| Compound | Space group | Case | Theory | Volume [Å³/atom] | measured |
|---|---|---|---|---|---|
| tantalum vanadium silicide (Ta2V3Si) | P6_3/mmc, hexagonal | - | DFT (r2SCAN) | 14.6 | - |
| bismuth vanadium oxide (BiVO3) | P4mm, tetragonal | - | DFT-PBE | 12.6 | - |
| trechmannite (AgAsS2) | - | - | PET-MAD-S 1.6 (machine-learned potential) | 22.3 | volume 21.44 Å³/atom (diffraction) |
| hexagonal Ni2In | - | - | DFT-PBE | 14.1 | volume 12.97 Å³/atom (diffraction) |
| Co3Pd2Ni3 intermetallic | Pm, monoclinic | - | EAM (force field) | 12.2 | - |
| NaBaInP2 | P-4m2 | - | DFT (LDA) | 31.7 | - |
| Rb2PdAgF6 | I4/mmm | -1% uniaxial strain along [001] | DFT (r2SCAN) | 16.3 | - |
| W3MoSe4Te4 | Pmm2 | - | PET-OMat-S+D3(BJ) (machine-learned potential) | 22.5 | - |
| chalcopyrite ZnGeP2 | I-42d, tetragonal | - | PET-OMat-S (machine-learned potential) | 20.5 | volume 20.05 Å³/atom (diffraction) |
| CrCS | Pmn2_1, orthorhombic | (001) plane strained biaxially by +0.8% | DFT-PBEsol | 10.9 | - |
| CdHgSSe | R3m, rhombohedral | (0001) plane strained biaxially by -3% | SCAN | 26.3 | - |
| lead iron niobium oxide (Pb2FeNbO6) | Fm-3m, cubic | AFM, alternating (111) planes | DFT-PBE | 13.2 | - |
| Sn2TiS3Se3 | P3m1, trigonal | - | PBE+D3(BJ) | 22.5 | - |
| GaAl2Sb3 | Imm2 | - | SevenNet-l3i5+D3(BJ) (machine-learned potential) | 28.8 | - |
| Pb4Al2TaNbO12 | I4/mmm | - | r²SCAN+rVV10 | 12.1 | - |
| TaMo3 intermetallic | Pm-3m, cubic | - | MACE-MPA-0 (machine-learned potential) | 17.0 | - |